PBEsol run on BaBiAsB₂O₇ [R3] finished: aggregate shear-wave velocity VS = 2.102 km s⁻¹, Debye temperature ΘD from the average sound velocity = 296.5 K
vdW-DF2 run on BeZnTe₂ [Pmn2₁] finished: aggregate shear-wave velocity VS = 2.309 km s⁻¹, Debye temperature ΘD from the average sound velocity = 251.4 K
PET-MAD-S 1.6 (machine-learned potential) run on NaLi3Sr2Se4 [Cm] finished: aggregate shear-wave velocity VS = 2.516 km s⁻¹, Debye temperature ΘD from the average sound velocity = 286.4 K
PET-MAD-S 1.6+D3(BJ) (machine-learned potential) run on Zn₃SiGe₂P₆ [C2] finished: aggregate shear-wave velocity VS = 3.523 km s⁻¹, Debye temperature ΘD from the average sound velocity = 433.9 K
HSE06 run on MnSi₂ [P4/mmm] finished: aggregate shear-wave velocity VS = 4.296 km s⁻¹, Debye temperature ΘD from the average sound velocity = 611.9 K
SOGGA run on Li3AgSr4As4 [I-42m] finished: aggregate shear-wave velocity VS = 2.594 km s⁻¹, Debye temperature ΘD from the average sound velocity = 301.3 K
PBEsol run on In4AlP4Sb [Imm2] finished: aggregate shear-wave velocity VS = 2.530 km s⁻¹, Debye temperature ΘD from the average sound velocity = 284.3 K
PBEsol run on ordered In₀.₅Ga₀.₅P₀.₅As₀.₅ [P222₁] finished: aggregate shear-wave velocity VS = 2.691 km s⁻¹, Debye temperature ΘD from the average sound velocity = 309.4 K
PBEsol run on LaPd₂As₂ [Fmmm] finished: aggregate shear-wave velocity VS = 2.225 km s⁻¹, Debye temperature ΘD from the average sound velocity = 278.6 K [measured: LaPd2As2 (I4/mmm): Debye temperature = 261 K (calorimetric, low-temperature specific heat)]
PBEsol run on CrPt₂ [Immm] (remark: not the ground state; doubtful) finished: aggregate shear-wave velocity VS = 2.920 km s⁻¹, Debye temperature ΘD from the average sound velocity = 404.4 K
PET-MAD-S 1.6+D3(BJ) (machine-learned potential) run on LiCd2InTeSe3 [Cm] finished: aggregate shear-wave velocity VS = 1.658 km s⁻¹, Debye temperature ΘD from the average sound velocity = 181.5 K
PBEsol run on Li₃AlGa₂O₆ [C2/m] finished: aggregate shear-wave velocity VS = 4.384 km s⁻¹, Debye temperature ΘD from the average sound velocity = 706.6 K